BeCu2GeO4 (I-4)
functional: SevenNet-0 (machine-learned potential)
lowest Γ-point phonon frequency excluding acoustic modes (imaginary reported as negative): -58.40 cm⁻¹

Au<sub>4</sub>CoSn<sub>2</sub>S<sub>7</sub> (C2)
functional: HSE
remark: not the ground state
cell volume per atom: 26 Å3/atom

BaCu<sub>2</sub>TiS<sub>4</sub> (I222)
functional: r²SCAN
cell volume per atom: 23 Å3/atom

CdSn<sub>2</sub>O<sub>3</sub> (P4mm)
functional: TASK
theoretical minimum vertical band gap: 1.517 eV

tetragonal MoB, +3% uniaxial deformation along [001]
functional: vdW-DF2
cell volume per atom: 11 Å3/atom
expt.: unstrained MoB (I41/amd): volume = 10.23 Å³/atom (diffraction)

Sc<sub>2</sub>TiGe (Cmcm), constrained to the TiNb<sub>2</sub>Ge lattice
functional: AM05
net magnetization: 0.4 μ_B/atom

Sn<sub>7</sub>S<sub>6</sub>Se (R-3), under biaxial strain of +0.75% in the (11-20) plane
functional: PET-MAD-S 1.6 (machine-learned potential)
E<sub>strained</sub> − E<sub>unstrained</sub>: 0.501 meV/atom
average in-plane stress (σ<sub>xx</sub> + σ<sub>yy</sub>)/2 (tensile > 0): 0.407 GPa

Ti<sub>2</sub>TaNbNi<sub>2</sub>Ga<sub>10</sub> (I4/mmm)
functional: GGA-PBEsol
remark: without LO-TO splitting
top zone-centre optical mode: 284 cm⁻¹

L12-ordered AgCu<sub>3</sub>
functional: r²SCAN
K<sub>0</sub>: 143 GPa

Ba<sub>2</sub>SnTiO<sub>6</sub> (Fm-3m)
functional: rigid-ion Morse (force field)
cell volume per atom: 13 Å3/atom

RhPt<sub>8</sub> (I4/mmm)
functional: MACE-MPA-0 (machine-learned potential)
remark: without LO-TO splitting
top zone-centre optical mode: 170 cm⁻¹

Fe3SnGe (R-3m), spins 120° order
functional: AM05
density of states N(E) averaged over approximately E<sub>F</sub> ± 0.2 eV: 1.451 states/eV per atom
largest atomic spin magnetic moment: 1.546 μB
energy relative to the FM-initialized state: 220.9 meV per Fe atom

Ag<sub>3</sub>TeSe<sub>4</sub> (Imma)
functional: PET-OMAD-S (machine-learned potential)
E<sub>form</sub>: 0.0 eV/atom

PdHgF<sub>6</sub> (R-3)
functional: GGA-PBEsol
low-frequency dielectric constant: 8

ZrAl4GeS10 (Amm2)
functional: SevenNet-0 (machine-learned potential)
lowest Γ-point phonon frequency excluding acoustic modes (imaginary reported as negative): 29.16 cm⁻¹

Pb<sub>3</sub>MgSe<sub>4</sub> (I4/mmm)
functional: evGW@r2SCAN
theoretical VBM–CBM gap: 0.9 eV

La<sub>2</sub>NSF (C2/m)
functional: r²SCAN
electron effective mass: 1.15 m_0

Mo<sub>15</sub>Sn<sub>2</sub>Se<sub>19</sub> (R-3c), under biaxial strain of -2% in the (0001) plane
functional: CAM-B3LYP
E<sub>strained</sub> − E<sub>unstrained</sub>: 3.717 meV/atom
average in-plane stress (σ<sub>xx</sub> + σ<sub>yy</sub>)/2 (tensile > 0): -1.300 GPa

Fr<sub>2</sub>KI<sub>3</sub> (P-3m1), P-3m1-type order, 33% pairs of dissimilar atoms
functional: r²SCAN
cell volume per atom: 56 Å3/atom

HfTiIr4Zn2 (I4mm)
functional: r²SCAN
E<sub>form</sub>: -0.8 eV/atom

Fe<sub>2</sub>Ni<sub>7</sub> (P-62m)
functional: PET-OMat-S (machine-learned potential)
elastic modulus C<sub>44</sub>: 38.44 GPa
ν<sub>H</sub>: 0.345
speed of sound (longitudinal, polycrystalline): 5.693 km/s
shear sound speed (polycrystalline): 2.769 km/s
Debye temperature from elastic wave velocities: 415.6 K

CaCrRh<sub>2</sub> (P4/mmm), external pressure of 3 GPa
functional: OFR2
cell volume per atom: 16 Å3/atom

ordered PdTe0.5Se0.5S (P1), ordered P1 structure with 67% unlike-atom pairs
functional: GGA-PBEsol
energy per atom referenced to the P21 atomic arrangement: -10.06 meV/atom

BiMoN<sub>3</sub> (Ama2)
functional: DD-r2SCANH
theoretical VBM–CBM gap: 1.2 eV

Ti (R-3m), +1.6% uniaxial deformation along [1-100]
functional: PET-OMAD-S (machine-learned potential)
E<sub>strained</sub> − E<sub>unstrained</sub>: 0.633 meV/atom
uniaxial stress (+ tensile, − compressive): 0.587 GPa

RbAgRuCl6 (P312)
functional: MACE-MPA-0 (machine-learned potential)
remark: without LO-TO splitting
top zone-centre optical mode: 303 cm⁻¹

Sn<sub>3</sub>Si<sub>2</sub>GeN<sub>8</sub> (Cm)
functional: LDA
electron effective mass: 0.32 m_0

C<sub>54</sub>H<sub>58</sub>Si<sub>2</sub> (P-1)
functional: PBE0
theoretical minimum vertical band gap: 1.668 eV

Ba<sub>2</sub>CdSeO<sub>6</sub> (Fm-3m)
functional: SevenNet-0 (machine-learned potential)
E<sub>form</sub>: -1.7 eV/atom

Hf<sub>3</sub>TiBi<sub>2</sub>As<sub>2</sub> (P-3m1), P-3m1-type order, 50% pairs of dissimilar atoms
functional: vdW-DF3-opt1
remark: doubtful: it includes the strain energy of another functional's geometry
E<sub>form</sub>: -0.7 eV/atom

HfO<sub>2</sub> (P3<sub>1</sub>21)
functional: GW (G0W0 from PBE)
theoretical VBM–CBM gap: 6.2 eV
expt.: HfO2 (phase not stated): band gap = 5.8 eV

ordered Hf<sub>0.75</sub>Ti<sub>0.25</sub>O<sub>2</sub> (R-3m), external pressure of 4 GPa
functional: GGA-PBEsol
electron effective mass: 2.21 m_0